Benchmark for Th2Fe17 (R-3m)

### Lattice constant a
| source | value | notes |
|---|---|---|
| PBEsol | 8.276 Å | calculated |
| measured | 8.573 Å | powder, X-ray diffraction |

### Lattice constant c
| source | value | notes |
|---|---|---|
| PBEsol | 12.21 Å | calculated |
| measured | 12.472 Å | powder, X-ray diffraction |
| measured | 12.47 Å | - |
| measured | 12.476 Å | diffraction |

### Volume
| source | value | notes |
|---|---|---|
| r²SCAN | 14.12 Å³/atom | calculated |
| MACE-MPA-0 (machine-learned potential) | 13.91 Å³/atom | calculated |
| PBEsol | 12.71 Å³/atom | calculated |
| measured | 13.95 Å³/atom | diffraction |

### Net moment
| source | value | notes |
|---|---|---|
| PBEsol | 1.513 μB/atom | calculated |
| LDA | 1.149 μB/atom | calculated |
| r²SCAN | 2.232 μB/atom | calculated |
| measured | 1.57 μB | saturation moment per atom, Th2Zn17 type, 0 K |
| measured | 1.6 μB/atom | at 5 K, by SQUID magnetometry, on a powder |